{"compound": "ordered PdGe0.4Si0.6", "space_group": "P4/mmm", "method": "DFT (PBEsol)", "volume [Å³/atom]": 14.6}
{"compound": "Cs5CuO2Te", "space_group": "P4/mmm", "method": "MACE-MPA-0 (machine-learned potential)", "volume [Å³/atom]": 38.8}
{"compound": "CoTa2", "space_group": "I4/mcm", "system": "under biaxial strain of -2% in the (001) plane", "observed": "unstrained CoTa2 (I4/mcm): volume 15.49 Å³/atom (diffraction)", "method": "PET-OMAD-S (machine-learned potential)", "volume [Å³/atom]": 14.8}
{"compound": "Ca2InLaN", "space_group": "P4/mmm", "method": "PET-MAD-S 1.6 (machine-learned potential)", "volume [Å³/atom]": 24.7}
{"compound": "MoN6Zr5", "space_group": "P-6m2", "method": "DFT (r2SCAN)", "volume [Å³/atom]": 11.7}
{"compound": "CdMoTi2", "space_group": "P4/mmm", "method": "DFT-LDA", "volume [Å³/atom]": 16.3}
{"compound": "S4WZr", "space_group": "P2/m", "method": "r2SCAN+D3(BJ)", "volume [Å³/atom]": 19.8}
{"compound": "As3B3InSb", "space_group": "Pm", "method": "DFT (r2SCAN)", "volume [Å³/atom]": 18.0}